First-principles data

## orthorhombic ordered SnSe<sub>0.5</sub>Te<sub>0.5</sub> (space group Pmn2<sub>1</sub>), +2.4% uniaxial strain along [100]
r2SCAN+rVV10 results
calculated E<sub>g</sub>: 0.64 eV

## W2TiS5Te (space group Cm), +1% biaxial strain in the (001) plane, other dimensions held
rev-vdW-DF2 results
E(ε) − E(0): 1.752 meV per atom
average in-plane stress (tensile positive): 1.369 GPa

## rhombohedral ordered Mg<sub>0.25</sub>Cd<sub>0.75</sub>S (space group R3m)
DFT-HSE06 results
formation enthalpy: -0.94 eV per atom

## monoclinic Zr<sub>2</sub>W<sub>2</sub>N<sub>3</sub> (space group C2/m), +1.6% uniaxial strain along [100], other dimensions held
PET-OMat-S (machine-learned potential) results
E(ε) − E(0): 3.810 meV per atom
uniaxial stress σ (positive in tension): 6.049 GPa

## marcasite iron disulphide, +2.4% uniaxial strain along [010], other dimensions held
TPSS results
directional harmonic mean hole mass ⟨1/m<sub>h</sub>*⟩⁻¹: 0.950 m0
E(ε) − E(0): 8.952 meV per atom
uniaxial stress σ (positive in tension): 8.634 GPa

## trigonal Sn<sub>3</sub>SSe<sub>3</sub>Te<sub>2</sub> (space group P3m1), P3m1 order with 0% unlike pairs
mTASK results
calculated E<sub>g</sub>: 0.00 eV

## tetragonal BeCdPb<sub>2</sub>As<sub>4</sub> (space group I-4), -2.4% uniaxial strain along [110]
DFT-r2SCAN results
c lattice constant: 12.22 Å
density: 6.615 g/cm³
average nearest-neighbor distance: 2.426 Å
minimum first-shell distance around Cd: 2.625 Å
longest Cd bond length in the first coordination shell: 2.628 Å
mean transverse strain ε<sub>trans</sub>: 0.632 %

## tetragonal Bi<sub>4</sub>Ge<sub>3</sub>O<sub>12</sub> (BGO) (space group I4/mmm), +3% uniaxial strain along [110]
HSE06+D3(BJ) results
calculated E<sub>g</sub>: 2.35 eV
measured: unstrained Bi4Ge3O12 (eulytite, I-43d): band gap = 4.1 eV (298 K, approximate value)

## tetragonal LuSbO<sub>4</sub> (space group I4<sub>1</sub>/a)
DFT-r2SCAN results
formation enthalpy: -2.55 eV per atom

## Sc4RuRh (space group I422), at 4 GPa
DFT-HSE06 results
density of electronic states g(E) within roughly 0.2 eV on either side of the Fermi level: 0.710 states/eV per atom
Voigt–Reuss–Hill shear modulus: 25.55 GPa
modulus of elasticity (Hill average): 71.39 GPa
elastic constant C<sub>11</sub>: 180.0 GPa
elastic constant C<sub>12</sub>: 111.8 GPa
elastic constant C<sub>13</sub>: 59.01 GPa

## orthorhombic IrCo<sub>5</sub>Ag<sub>2</sub> (space group Amm2), +1% uniaxial strain along [001]
DFT-PBEsol results
longest Co bond length in the first coordination shell: 2.708 Å
mean transverse strain ε<sub>trans</sub>: -0.382 %

## orthorhombic TiSiGe (space group Fdd2), +2% uniaxial strain along [100]
LAK results
density of electronic states g(E) within roughly 0.2 eV on either side of the Fermi level: 0.326 states/eV per atom

## BiSbOSe2 (space group Cmc21), on the lattice of BiSbOS2
DFT-PBEsol results
directional harmonic mean hole mass ⟨1/m<sub>h</sub>*⟩⁻¹: 0.406 m0

## YRhH6 (space group R-3m), -1% uniaxial strain along [0001]
SevenNet-0 (machine-learned potential) results
mean atomic volume: 8.8 Å³/atom

## LaNiCoSn2 (space group P4/nmm, tetragonal)
DFT-r2SCAN results
formation enthalpy: -0.47 eV per atom

## La2Pt2SiGe3 (space group Amm2), +3% uniaxial strain along [001]
DFT-PBEsol results
remark: doubtful
E(ε) − E(0): 5.913 meV per atom

## BaSn2Te3 (space group P-3m1), +1.2% uniaxial strain along [0001]
DFT-PBEsol results
E(ε) − E(0): 0.573 meV per atom
uniaxial stress σ (positive in tension): 0.472 GPa

## cubic Ti<sub>3</sub>Sn (space group Pm-3m)
WC results
density of electronic states g(E) within roughly 0.2 eV on either side of the Fermi level: 1.475 states/eV per atom
Voigt–Reuss–Hill shear modulus: 36.81 GPa
modulus of elasticity (Hill average): 100.2 GPa
elastic constant C<sub>11</sub>: 130.7 GPa
elastic constant C<sub>12</sub>: 115.8 GPa
elastic constant C<sub>44</sub>: 90.14 GPa

## tetragonal Mn<sub>6</sub>ZnGeN<sub>2</sub> (space group P4/mmm)
DFT-PBEsol results
calculated E<sub>g</sub>: 0.00 eV

## zinc-blende BeS (space group F-43m), +0.75% biaxial strain in the (111) plane
SevenNet-0 (machine-learned potential) results
E(ε) − E(0): 1.000 meV per atom
average in-plane stress (tensile positive): 1.457 GPa

## tetragonal Nb<sub>2</sub>Rh<sub>2</sub>GaBi (space group I-42d)
vdW-DF2 results
directional harmonic mean hole mass ⟨1/m<sub>h</sub>*⟩⁻¹: 0.473 m0

## tetragonal Rb<sub>2</sub>CrCl<sub>2</sub>Br<sub>2</sub> (space group I4/mmm), spins ferromagnetic
DFT-r2SCAN results
magnetization M: 0.57 μB/atom

## D1a MoNi<sub>4</sub>, +0.75% uniaxial strain along [110]
DFT-r2SCAN results
density of electronic states g(E) within roughly 0.2 eV on either side of the Fermi level: 0.972 states/eV per atom
E(ε) − E(0): 0.366 meV per atom
uniaxial stress σ (positive in tension): 1.600 GPa

## Al2B3N3P2 (space group R3m)
MS0 results
remark: doubtful: it includes the strain energy of another functional's geometry
formation enthalpy: -0.42 eV per atom

## L10 CoPt (space group P4/mmm), +1.5% biaxial strain in the (001) plane
PBEsol+SOC results
magnetization M: 1.10 μB/atom
measured: unstrained CoPt (P4/mmm): net moment = 1.2 μB/atom

## tetragonal HfNi<sub>2</sub>Si<sub>2</sub> (space group I4/mmm)
PBEsol+DMFT results
maximum PM-phase persistent d-shell moment: 0.044 μB
largest unscreened (instantaneous) d-shell local moment: 0.963 μB
mass enhancement m*/m: 1.137

## tetragonal MnRu<sub>2</sub>As (space group P4/mmm), spins 120° spiral
DFT-HSE06 results
calculated E<sub>g</sub>: 0.00 eV

## Nb5Ir (space group Cmmm)
DFT-PBEsol results
formation enthalpy: -0.27 eV per atom

## orthorhombic Cr<sub>2</sub>TaNbC<sub>4</sub> (space group Imma), Imma order with 46% unlike pairs
DFT-HSE06 results
magnetization M: 0.63 μB/atom

## IrBiS (space group P213), -2.4% uniaxial strain along [001]
TASK results
remark: doubtful
directional harmonic mean hole mass ⟨1/m<sub>h</sub>*⟩⁻¹: 0.390 m0

## hexagonal LaPdGa (space group P-6m2)
TPSS results
formation enthalpy: -0.79 eV per atom

## tetragonal Mo<sub>2</sub>Fe<sub>3</sub>Al (space group P4/mmm)
PET-OMat-S (machine-learned potential) results
lowest zone-centre optic mode frequency (negative when imaginary): 113.3 1/cm